DFT results

Formula  Symmetry  System  Theory  Remark  Result  expt.
Ba2 Fe1 Mo1 Se6  I4/m, tetragonal  at 3 GPa  LDA  doubtful  net magnetic moment μ 0.19 μ_B/atom  -
Au1 Pd1 Sn8  C222, orthorhombic  -  PET-MAD-S 1.6 (machine-learned potential)  -  average volume per atom 24.9 Å³ per atom  -
zinc-blende InP  -  -  rSCAN  -  theoretical energy gap 1.01 eV  band gap = 1.34 eV (298 K)
cubic PbTiO3  -  started as Pmmm  r²SCAN  -  E_form -2.56 eV atom⁻¹  PbTiO3 (distorted CaTiO3 type, P4mm): formation enthalpy = -286.5 kcal/mol (298 K)
ordered Ga0.25Al0.75N  P-43m, cubic  at 12 GPa  MS2  -  average volume per atom 10.1 Å³ per atom  -
ordered PbZr0.5Ti0.5O3  Amm2, orthorhombic  -  r²SCAN  -  E_form -2.66 eV atom⁻¹  -
Ge3 Hf1 O8  Immm, orthorhombic  +1.5% uniaxial strain along [010]  GGA-PBEsol  -  average volume per atom 10.3 Å³ per atom  -
Co1 Si1 V1  Pnma, orthorhombic  -  GGA-PBEsol  -  average volume per atom 11.7 Å³ per atom  volume = 12.23 Å³/atom (293 K, diffraction)
GdPtHgCd  F-43m  +2.4% uniaxial strain along [111], other dimensions held  GGA-PBE  -  density of states N(E) averaged over approximately E_F ± 0.2 eV 0.627 states/eV per atom; mean Fermi speed 6.283 10⁵ m/s; degree of spin polarisation around E_F -3.90 %; maximum atom-resolved spin moment 6.971 Bohr magnetons; elastic strain energy 3.664 meV atom⁻¹; stress along the uniaxial loading direction (positive for tension) 2.140 GPa  -
NaSnP  P63mc  -  r2SCAN+D3(BJ)  -  average volume per atom 24.9 Å³ per atom  -
Mo1 Se4 Ti1  -  2D form  GGA-PBE  -  vacuum work function 5.55 eV  -
Ge1 Ir1 Ni1 Si1  Pmc2_1, orthorhombic  +2.4% uniaxial strain along [001]  r²SCAN  -  average volume per atom 13.8 Å³ per atom  -
La1 Y1  P3m1, trigonal  +2.25% shear strain between [1-100] and [11-20]  GGA-PBE  -  density of states N(E) averaged over approximately E_F ± 0.2 eV 1.570 states/eV per atom; elastic strain energy 0.963 meV atom⁻¹; shearing stress 0.412 GPa  -
HfSiO4  P-6m2  -2% biaxial strain in the (10-10) plane  r²SCAN  -  average volume per atom 22.6 Å³ per atom  unstrained HfSiO4 (I41/amd): volume = 10.73 Å³/atom (diffraction)
ordered Ba0.5Sr0.5TiO3  P4/mmm, tetragonal  -0.5% biaxial strain in the (110) plane  MACE-MPA-0+D3(BJ) (machine-learned potential)  -  average volume per atom 12.4 Å³ per atom  -
ordered CuIn0.5Al0.5O2  P-3m1, trigonal  +3.6% uniaxial strain along [1-100]  LDA  -  theoretical energy gap 0.80 eV  -
Si2 Zr3  P4/mbm, tetragonal  -  LDA  -  E_form -0.96 eV atom⁻¹  formation enthalpy = -0.798 eV/atom (tetragonal)
C2 Cs2 Pt1  P-3m1, trigonal  -  LDA  without LO-TO splitting  maximum zone-center phonon frequency (no LO-TO splitting) 1821 cm-1  highest zone-centre phonon = 1835 cm⁻¹ (powder, Raman)
Ag2 O6 Si1 Te1  R3, rhombohedral  -  MACE-MPA-0 (machine-learned potential)  -  frequency of the lowest Γ-point optical mode (negative values denote imaginary frequencies) 72.43 cm-1  -
ordered K0.5Li0.5Te  P6_3/mmc, hexagonal  at 1.5 GPa  r²SCAN  -  average volume per atom 32.7 Å³ per atom  -
Ge7 Pb1  I-42m, tetragonal  -  MACE-MPA-0 (machine-learned potential)  -  modulus of rigidity (Hill average) 28.42 GPa; Hill Young's modulus E_H 73.21 GPa; C11 82.59 GPa; C12 44.26 GPa; C13 45.32 GPa; C33 83.10 GPa  -
LiCH3O3  Pna21  -1.5% biaxial strain in the (001) plane  r2SCAN+rVV10  -  frequency of the lowest Γ-point optical mode (negative values denote imaginary frequencies) 43.54 cm-1  -
ordered W0.5Mo0.5Se2  C2/m, monoclinic  -  PBE+D3(BJ)  -  shortest Se–neighbor distance in the first coordination shell 2.530 Å; maximum first-shell bond length around selenium 2.534 Å  -
ordered CoPdGe0.5Si1.5  Pm, monoclinic  -  PET-OMat-S (machine-learned potential)  without LO-TO splitting  maximum zone-center phonon frequency (no LO-TO splitting) 392 cm-1  -